Computed values

With QSGW with the vertex, we obtain for Ba3Bi2TeO9 (P-3c1) (at the r²SCAN equilibrium geometry) a computed lowest direct bandgap of 4.48 eV.
Calculations on Ni3Sn-type LaAl3 (P6_3/mmc) with vdW-DF2 yield a volume of 24 Å³ per atom.
Calculations on tetragonal TlSe (I4/mcm) with HSEsol yield a computed lowest direct bandgap of 0.95 eV. When it is measured, the smallest direct gap is 0.99 eV (in the basal plane, polarised optical measurement).
With DFT (PBE), we obtain for orthorhombic LaFeO3 (remark: in its own antiferromagnetic order) a magnetization M of 0.0 μ_B/atom. When LaFeO3 (Pnma) is measured, the saturation moment per atom is 0.0088 μB (orthorhombic perovskite, single crystal, in a saturating field, weak ferromagnetic moment of canted antiferromagnet, bulk).